{"compound": "WMoCuAl5", "space_group": "P4/mmm", "system": "+0.8% biaxial strain in the (001) plane", "method": "DFT-LDA", "average volume per atom [Å^3/atom]": 14.3}
{"compound": "CdSiNSb", "space_group": "P3m1", "system": "at 1 GPa", "method": "DFT (r2SCAN)", "average volume per atom [Å^3/atom]": 20.9}
{"compound": "technetium(IV) oxide (TcO₂)", "space_group": "I4₁/amd, tetragonal", "method": "MACE-MPA-0 (machine-learned potential)", "average volume per atom [Å^3/atom]": 12.5}
{"compound": "HfCoP", "space_group": "Pnma", "method": "DFT (PBE)", "average volume per atom [Å^3/atom]": 13.6}
{"compound": "ordered Sn₀.₂₅Ge₀.₅Si₀.₂₅O₂", "space_group": "Imm2, orthorhombic", "system": "at a pressure of 8 GPa", "method": "DFT-LDA", "average volume per atom [Å^3/atom]": 9.2}
{"compound": "Sn₃PbSi", "space_group": "R3m, rhombohedral", "method": "DFT (PBE)", "average volume per atom [Å^3/atom]": 34.4}
{"compound": "HfZr₄C₂N₃", "space_group": "R-3m, rhombohedral", "system": "uniaxial strain ∥ [0001]: +1.2%", "method": "DFT (PBE)", "average volume per atom [Å^3/atom]": 12.5}
{"compound": "Ba2ZrTiO6", "space_group": "P4/mmm", "method": "DFT (r2SCAN)", "average volume per atom [Å^3/atom]": 13.9}
{"compound": "ordered Cs₀.₅Na₀.₅PbBr₃", "space_group": "P4/mmm, tetragonal", "method": "DFT (PBEsol)", "average volume per atom [Å^3/atom]": 40.2}
{"compound": "rock salt zinc monosulfide", "method": "revPBE", "average volume per atom [Å^3/atom]": 16.9, "measured": "ZnS (8-layer polytype, P63mc): volume 19.71 Å³/atom (diffraction)"}
{"compound": "SrAl2SnO6", "space_group": "I-42m", "method": "rigid-ion Morse (force field)", "average volume per atom [Å^3/atom]": 10.4}
{"compound": "elpasolite caesium lithium yttrium chloride", "space_group": "Fm-3m, cubic", "method": "PET-OMat-S (machine-learned potential)", "average volume per atom [Å^3/atom]": 29.9, "measured": "volume 28.82 Å³/atom (diffraction)"}